| Compound | Space group | Theory | Result | experiment |
|---|---|---|---|---|
| Sc2Mn3Ir | P63/mmc | r²SCAN | density 7.53 g/cm³; energy above competing phases 18 meV/atom; cohesive energy 4.60 eV/atom; states at Fermi level 0.70 per eV per atom | - |
| LiLa<sub>2</sub>MoO<sub>6</sub> (lithium lanthanum molybdenum oxide) | P2<sub>1</sub>/c | r²SCAN | spin polarisation of a current along its best direction 0.0 %; largest altermagnetic splitting 0.00 eV; mean altermagnetic splitting 0.000 eV; lead of the best altermagnetic order over the best other -2.1 meV per magnetic atom | - |
| KLiI2 | I-42d | r2SCAN+rVV10 | volume 36.7 Å³/atom | - |
| dititanium carbide | P-3m1 | r²SCAN | density 4.49 g/cm³; energy above competing phases 48 meV/atom; cohesive energy 6.36 eV/atom; states at Fermi level 0.58 per eV per atom | - |
| nickel diphosphide | R-3 | HSE06 | computed band gap 0.99 eV | NiP2 (C2/c): band gap = 0.73 eV (optical absorption edge at room temperature) |
| Li6Mg4O7 | R-3m | r²SCAN | energy above competing phases 27 meV/atom | - |
| Ag<sub>2</sub>TeI<sub>4</sub> | P4<sub>2</sub>/mnm | r²SCAN | density 4.72 g/cm³; energy above competing phases 45 meV/atom; cohesive energy 2.05 eV/atom | - |
| Li<sub>5</sub>CuN<sub>2</sub> (lithium copper nitride) | P6/mmm | PBE | density 2.38 g/cm³; energy above competing phases -10 meV/atom; cohesive energy 3.12 eV/atom | - |
| SrMgMn2Sn2 | P4/nmm | r²SCAN | volume 26.0 Å³/atom | - |
| Li2SrMg(PO4)2 | P-3 | r²SCAN | formation energy -2.86 eV/atom | - |
| CrVO4 | C2 | r²SCAN | density 4.29 g/cm³; energy above competing phases 89 meV/atom; cohesive energy 5.66 eV/atom | - |
| Li<sub>2</sub>CuF<sub>6</sub> (lithium copper fluoride) | P4<sub>2</sub>/mnm | r²SCAN | formation energy -2.15 eV/atom | - |